M-type GdTaO4 (C2/c): calculated and measured properties

Curie-Weiss temperature: calculated: r²SCAN -4.1 K | lab: -2.77 K (fitted from 50 to 300 K, by magnetic susceptibility, on a polycrystal)
Net moment: calculated: GGA-PBEsol 1.167 μB/atom; HSE06 1.167 μB/atom; EV93 1.167 μB/atom; HSE12 1.167 μB/atom; TASK 1.167 μB/atom; HSEsol 1.167 μB/atom; HLE17 1.167 μB/atom; PBEsol+SOC 1.159 μB/atom; r²SCAN 0 μB/atom | lab: 1.147 μB (saturation moment per atom, powder, saturating magnetisation at 2 K and 9 T)